Benchmark for CdV2O6 (C2/m)

Density. Calculations give 4.2 g/cm³ with r2SCAN+U, 3.97 g/cm³ with PBE0, 3.97 g/cm³ with HSE06, 4.2 g/cm³ with r²SCAN and 4.11 g/cm³ with PBEsol. Measurements give 4280 kg/m³, or 4.28 g/cm³.

Volume. Calculations give 14.43 Å³/atom with HSE06, 14.19 Å³/atom with PET-OMAD-S (machine-learned potential), 13.62 Å³/atom with r²SCAN, 13.62 Å³/atom with r2SCAN+U, 14.73 Å³/atom with SevenNet-0 (machine-learned potential), 14.79 Å³/atom with PBE, 14.4 Å³/atom with PBE0 and 13.93 Å³/atom with PBEsol. In the lab it is 12.01 Å³/atom (diffraction).